* iron cobalt selenide FeCo₂Se₄ (#12), (001)-oriented surface, 5.4 Å thin film: PBE magnetic moment 0.5 μ_B/atom
* PtNi₂CuAl₆ intermetallic (#156), (11-20)-oriented surface, 6.1 Å thin film: r2SCAN+rVV10 computed VBM–CBM gap 0.0 eV
* tantalum molybdenum sulfide TaMoS₄, 2D sheet: PBEsol work function φ 6.0 eV
* Ti₄CN (#119): PBEsol cell volume per atom 13 Å3/atom
* Mo₄S₄SeTe₃ (#8), vanadium substitutional on molybdenum (next to 4 S and 2 Se), 1 in every 8 substituted: PBE+D3(BJ) a 26.12 Å, b-axis length 3.283 Å, c lattice constant 5.697 Å, mean distance between the dopant and its 6 nearest neighbours 2.410 Å, ΔV_atom/V_atom -1.168 %
* lithium carbide LiC (#71), (100)-oriented surface, 7.3 Å thin film: PBE ionisation energy 6.0 eV
* LaAl₆ intermetallic (#125), point defect Ba(La), 1 in every 4 substituted: r²SCAN average DOS within approximately ±0.4 eV of the Fermi level 0.273 states/eV per atom
* cubic diamond (carbon), point defect P(C), 1 in every 54 substituted: AM05 (remark: doubtful) net μ_spin per cell 0.001 μB, max. atomic spin moment m_s 0.000 μB
* 2H-WSSe (#186): LDA cell volume per atom 18 Å3/atom
* magnesia (110) (#225), 10.5 Å thin film: PBEsol (remark: doubtful: it includes the strain energy of another functional's geometry) surface energy per unit area 2.5 J/m²; vs experiment: MgO (Fm-3m): mean surface energy = 1 J/m² (298 K, in vacuum)
* Ge8S4Te3Se (Cm): rev-vdW-DF2 D_calc 5.023 g/cc, average nearest-neighbor distance ⟨d_NN⟩ 2.548 Å, a 8.994 Å, b-axis length 7.823 Å, c lattice constant 11.00 Å, cell angle beta (conventional cell) 90.09 °
* WMo₅ intermetallic (#12): rev-vdW-DF2 average DOS within approximately ±0.2 eV of the Fermi level 0.583 states/eV per atom
* AlBN₂ (010) (#8), 6.7 Å thin film: HSE06@PBE ionisation energy 5.9 eV
* In3Al5P8 (Cm), Sb substituting for P (site 8 of 8), 1 in 16: PW91 (remark: doubtful: it includes the strain energy of another functional's geometry) ΔE_sub 1.2 eV
* delta′-dititanium nitride: vdW-DF-cx (remark: doubtful: it includes the strain energy of another functional's geometry) formation enthalpy -1.5 eV per atom; vs experiment: Ti2N (P42/mnm): formation enthalpy = -397.4 kJ/mol (handbook value quoted as experimental)
* MgZnTe2 (R3m), (11-20) surface, 11.0 Å film: PW91 (remark: doubtful: it includes the strain energy of another functional's geometry) surface energy per unit area 0.3 J/m²
* CdI2-type tin(IV) selenide, point defect S(Se), 1 in every 18 substituted: MACE-MPA-0+D3(BJ) (machine-learned potential) ΔE_sub -0.2 eV
* MoWGeSi₃ (#99), point defect Nb(Mo), 1 in every 4 substituted: r²SCAN a 3.245 Å, c lattice constant 7.955 Å, mean distance between the dopant and its 10 nearest neighbours 2.645 Å, ΔV_atom/V_atom 1.019 %
* indium gallium aluminum nitride InGaAl₂N₄ (#6): PBE a 5.641 Å, b-axis length 3.245 Å, c lattice constant 5.659 Å
* MgTe (Fm-3m), (001) surface, 11.9 Å film: PBE electron affinity 4.3 eV
* vanadium molybdenum nitride VMoN₂ (#194), point defect Vac(V)⁰, periodic cell with 32 atoms: PBE average DOS within approximately ±0.4 eV of the Fermi level 0.407 states/eV per atom, spin polarisation of the electronic states near the Fermi level 1.24 %, max. atomic spin moment m_s 0.404 μB
* Co₂Al₅ intermetallic (#194), point defect V(Al)⁰ (next to 6 Al and 6 Co), 28-atom simulation cell, Al-rich chemical potentials: LAK (remark: doubtful: it includes the strain energy of another functional's geometry) formation energy E_f 2.6 eV
* hafnium titanium oxide HfTi₃O₈ (#121): GLLB-SC (remark: doubtful) hole effective mass (harmonic mean over directions) 1.876 m0
* CsCl-type RbI (Pm-3m), (110) surface, 15.4 Å film: PBEsol electron affinity 1.8 eV; vs experiment: RbI (Fm-3m): electron affinity = 1.2 eV